Calculated properties

Calculations on cubic ZnS with MS2 yield an isotropic shear modulus of 35.1 GPa, an isotropic Young's modulus of 91.8 GPa, an isotropic Poisson's ratio of 0.308, an elastic constant C11 of 108 GPa, an elastic constant C12 of 65.7 GPa and an elastic constant C13 of 65.7 GPa. As measured, it has a shear modulus of 31.5 GPa (295 K, Voigt-Reuss-Hill average of measured elastic constants), a Young's modulus of 74.5 GPa (Cleartran), a Poisson's ratio of 0.31 (cubic, polycrystal, 293 K), a C11 of 107 GPa (cubic) and a C12 of 65.3 GPa (single crystal, 300 K).
With BEEF-vdW, we obtain for MnWO4 in P2/c an isotropic shear modulus of 43.3 GPa, an isotropic Young's modulus of 115 GPa, an isotropic Poisson's ratio of 0.332, an elastic constant C11 of 178 GPa, an elastic constant C12 of 70.9 GPa and an elastic constant C13 of 88.6 GPa.
With HSEsol, we obtain for karrooite (MgTi2O5) in Cmcm an isotropic shear modulus of 83.8 GPa, an isotropic Young's modulus of 219 GPa, an isotropic Poisson's ratio of 0.308, an elastic constant C11 of 352 GPa, an elastic constant C12 of 167 GPa and an elastic constant C13 of 119 GPa. Experimentally, it has a Young's modulus of 250 GPa (298 K).
With vdW-DF2, we obtain for YAlO3 in Pnma an isotropic shear modulus of 108 GPa, an isotropic Young's modulus of 269 GPa, an isotropic Poisson's ratio of 0.250, an elastic constant C11 of 284 GPa, an elastic constant C12 of 124 GPa and an elastic constant C13 of 100 GPa.
Calculations on NASICON-type RbTi2(PO4)3 with PBEsol yield an isotropic shear modulus of 58.4 GPa, an isotropic Young's modulus of 151 GPa, an isotropic Poisson's ratio of 0.292, an elastic constant C11 of 169 GPa, an elastic constant C12 of 69.7 GPa and an elastic constant C13 of 104 GPa.
With rVV10, we obtain for Nb in Im-3m an isotropic shear modulus of 34.8 GPa, an isotropic Young's modulus of 97.7 GPa, an isotropic Poisson's ratio of 0.405, an elastic constant C11 of 241 GPa, an elastic constant C12 of 135 GPa and an elastic constant C13 of 135 GPa. In the lab, Nb (Im-3m) shows a shear modulus of 37.2 GPa (293 K), a Young's modulus of 103 GPa (bcc, 298 K), a Poisson's ratio of 0.397 (bcc, 298 K), a C11 of 247 GPa (single crystal, 300 K) and a C12 of 134 GPa (cubic, single crystal, 298 K).
Calculations on orthorhombic ZnSb with rVV10 yield an isotropic shear modulus of 26.8 GPa, an isotropic Young's modulus of 67.2 GPa, an isotropic Poisson's ratio of 0.256, an elastic constant C11 of 74.5 GPa, an elastic constant C12 of 28.8 GPa and an elastic constant C13 of 30.1 GPa. Experiment gives it a shear modulus of 30.6 GPa (polycrystal, 295 K, from ultrasonic speeds and density), a Young's modulus of 80.6 GPa (single crystal, 300 K, Hill average of ultrasonic elastic constants) and a Poisson's ratio of 0.253 (single crystal, 300 K, Hill average of ultrasonic elastic constants).
With revPBE, we obtain for chalcopyrite CdGeAs2 an isotropic shear modulus of 26.3 GPa, an isotropic Young's modulus of 66.8 GPa, an isotropic Poisson's ratio of 0.270, an elastic constant C11 of 74.7 GPa, an elastic constant C12 of 35.6 GPa and an elastic constant C13 of 37.3 GPa. Measurements on it find a shear modulus of 29.5 GPa, a Young's modulus of 74 GPa, a Poisson's ratio of 0.32, a C11 of 98 GPa (single crystal), a C12 of 60.5 GPa (single crystal) and a C13 of 59.6 GPa (single crystal).
With optB88-vdW, we obtain for UO2 in Fm-3m an isotropic shear modulus of 90.6 GPa, an isotropic Young's modulus of 237 GPa, an isotropic Poisson's ratio of 0.309, an elastic constant C11 of 378 GPa, an elastic constant C12 of 121 GPa and an elastic constant C13 of 121 GPa. Experiment gives it a shear modulus of 83.1 GPa, a Young's modulus of 180 GPa (fluorite), a Poisson's ratio of 0.302 (fluorite, 298 K, sample density 10.37 g/cm3), a C11 of 390 GPa (fluorite, single crystal, 298 K) and a C12 of 121 GPa (single crystal, 300 K).
Calculations on rock-salt VN in Fm-3m with revPBE yield an isotropic shear modulus of 146 GPa, an isotropic Young's modulus of 372 GPa, an isotropic Poisson's ratio of 0.272, an elastic constant C11 of 525 GPa, an elastic constant C12 of 145 GPa and an elastic constant C13 of 145 GPa. In the lab, VN (Fm-3m) shows a shear modulus of 159 GPa (isotropic average) and a Young's modulus of 357 GPa (NaCl type). In the lab, VN (Fm-3m) shows a Poisson's ratio of 0.256 (film, VRH average of measured elastic constants) and a C12 of 135 GPa (film, line-focus acoustic microscopy). In the lab, VN (cubic, Fm-3m) shows a C11 of 537 GPa (epitaxial single-crystal film on MgO(001), 2.6 um thick, SAW velocity directional variation).
With vdW-DF2, we obtain for cubic BaZrO3 in Pm-3m an isotropic shear modulus of 88.4 GPa, an isotropic Young's modulus of 219 GPa, an isotropic Poisson's ratio of 0.241, an elastic constant C11 of 269 GPa, an elastic constant C12 of 77.0 GPa and an elastic constant C13 of 77.0 GPa. As measured, it has a shear modulus of 97.2 GPa (polycrystal, 96% dense, 298 K), a Young's modulus of 240.5 GPa (polycrystal, 96% dense, 298 K) and a Poisson's ratio of 0.31.
With vdW-DF2, we obtain for c-In2O3 an isotropic shear modulus of 53.0 GPa, an isotropic Young's modulus of 140 GPa, an isotropic Poisson's ratio of 0.317, an elastic constant C11 of 200 GPa, an elastic constant C12 of 90.1 GPa and an elastic constant C13 of 90.1 GPa. Experiment gives In2O3 (phase not stated) a Young's modulus of 160.03 GPa (film, 298 K, crystallised by plasma bombardment at -800 V bias, on glass, 30 nm indentation depth, nanoindentation).